DFT results

PBEsol run on Sc2InGaO6 (R3) finished: V/N = 11.3 Å³/atom
PET-MAD-S 1.6 (machine-learned potential) run on HfTaMoC3 (C2/c) finished: V/N = 11.2 Å³/atom
PBE+D3(BJ) run on selenium (Pmma), +1.5% isotropic strain within the (001) plane (remark: doubtful: it relaxed to a cell whose proportions differ from the given one's by over 8%) finished: V/N = 22.2 Å³/atom [observed: unstrained Se (P21/c): volume = 30.13 Å³/atom (diffraction)]
r²SCAN run on 15R-silicon carbide finished: V/N = 10.3 Å³/atom [observed: SiC (P3m1): volume = 10.33 Å³/atom (diffraction)]
r2SCAN+D3(BJ)-ATM run on MgZn3O4 (P3m1), +2.4% isotropic strain within the (0001) plane finished: V/N = 11.9 Å³/atom
PBE run on TaTiSiGe (Pmm2) finished: V/N = 15.9 Å³/atom
PET-OMat-S+D3(BJ) (machine-learned potential) run on CdI2-type magnesium bromide, +1% isotropic strain within the (0001) plane finished: V/N = 26.7 Å³/atom
EAM (force field) run on Co3NiPt4 (Im-3m) finished: V/N = 12.4 Å³/atom